Simulation summary

Q: What does OFR2 give for the (010) surface of TiWNi2Si2 in P21/m (9.0 Å film)?
A: The computed band gap is 0.00 eV.

Task: estimate the vdW-DF3-opt1 result for NiCu₂Al₃(110) in P4/mmm (10.4 Å slab).
Answer: computed band gap 0.00 eV

Task: estimate the hybrid DFT (HSE06) result for Cs₃Au₂Br in P4/mmm.
Answer: computed band gap 2.02 eV

Q: What does HSEsol give for the (100) surface of InSnBi in I4mm (5.4 Å film)?
A: The computed band gap is 0.00 eV.

Task: estimate the HSE12s result for the (100) surface of V2In in I4/mmm (6.3 Å film).
Answer: computed band gap 0.00 eV

In the lab, bulk RhAsS (phase not stated) shows a band gap of 1.2 eV.
Task: estimate the HISS result for the (010) surface of RhAsS in Pca21 (5.8 Å film).
Answer: computed band gap 1.18 eV

Task: estimate the DFT (r2SCAN) result for In₂GaP₂As in Cm.
Answer: computed band gap 0.85 eV

Q: What does hybrid DFT (HSE06) give for the (110) surface of La5Ga4Al in P4/mmm (10.5 Å film)?
A: The computed band gap is 0.00 eV.

Q: What does HISS give for Cd₃Hg₂S₄Se(100) in I4̄m2 (6.3 Å slab)?
A: The computed band gap is 2.17 eV.

Q: What does hybrid DFT (HSE06) give for Ra₂Sn(311) in Fm3̄m (10.2 Å slab)?
A: The computed band gap is 0.00 eV.

Q: What does HSE12s give for Fe₅Co₆Si in Immm?
A: The computed band gap is 0.00 eV.

Task: estimate the hybrid DFT (HSE06) result for SnHgSe₂ in R3m.
Answer: computed band gap 0.63 eV

As measured, bulk Po (β, simple rhombohedral, R-3m) has a band gap of 0 eV (metallic, no gap).
Task: estimate the PBEsol+SOC result for Po(101̄0) in R3̄m (12.4 Å slab).
Answer: computed band gap 0.00 eV

In experiments on PbBi2O6 (P-31m), the band gap is 1.92 eV (PbSb2O6 type).
Task: estimate the DFT (PBEsol) result for PbBi₂O₆ in P3̄1m.
Answer: computed band gap 0.39 eV

Q: What does DFT (r2SCAN) give for the (010) surface of Ru3Pt2Ag in Cm (5.4 Å film)?
A: The computed band gap is 0.00 eV.

Q: What does DFT (r2SCAN) give for CoPd₂Ge₇Sb in P1?
A: The computed band gap is 0.00 eV.

Experiment gives PbO2 (P42/mnm) an optical gap of 1.7 eV (β).
Task: estimate the HSEsol result for β-PbO₂ in P4₂/mnm.
Answer: computed band gap 0.00 eV

Q: What does PBEsol+DMFT give for WMoAl₂N₄(112̄0) in P3m1 (4.5 Å slab)?
A: The computed band gap is 0.00 eV.

Q: What does hybrid DFT (HSE06) give for Ta₄Cr in I4/m?
A: The computed band gap is 0.00 eV.

Task: estimate the PBEsol+D3 result for GaAl₂As₃(112̄0) in P3m1 (8.0 Å slab).
Answer: computed band gap 1.12 eV

Task: estimate the r2SCAN+SOC result for Ag₅ZnP in P4/mmm.
Answer: computed band gap 0.00 eV

Task: estimate the DFT (r2SCAN) result for LaY₃Ni₁₄ in R3m.
Answer: computed band gap 0.00 eV

Q: What does hybrid DFT (HSE06) give for SrNiIn₄(110) in Cmcm (4.3 Å slab)?
A: The computed band gap is 0.00 eV.

Task: estimate the DFT (PBEsol) result for HfV₂O₆(110) in C2/m (12.9 Å slab) (remark: doubtful: the gap is so narrow that the bands may be crossed or inverted).
Answer: computed band gap 0.14 eV

Task: estimate the hybrid DFT (HSE06) result for Hf₄BiAsP₂ in P6̄m2.
Answer: computed band gap 0.00 eV

Task: estimate the rMS-RPBEl result for Ti₆Al₂P in P6̄2m.
Answer: computed band gap 0.00 eV

Task: estimate the HLE17 result for the (110) surface of Cu2SnS2Se in Cmc21 (5.8 Å film).
Answer: computed band gap 1.01 eV

Task: estimate the HSE12s result for YCo₄Sn₂Ge₄(100) in I4̄2m (9.8 Å slab).
Answer: computed band gap 0.00 eV

Task: estimate the GAM result for ScAgGa in P63/mmc.
Answer: computed band gap 0.00 eV

Q: What does hybrid DFT (HSE06) give for Pd₄Cu₅(010) in Immm (8.0 Å slab)?
A: The computed band gap is 0.00 eV.

Task: estimate the DFT (PBEsol) result for HoAu₂Si₂ in I4/mmm.
Answer: computed band gap 0.00 eV

In the lab, CoBr2 (P-3m1) shows a band gap of 3.0 eV (film, 1 layer, scanning tunnelling spectroscopy).
Task: estimate the vdW-DF-cx+U+SOC result for a sheet of CdI2-type CoBr₂ (4-layer).
Answer: computed band gap 2.02 eV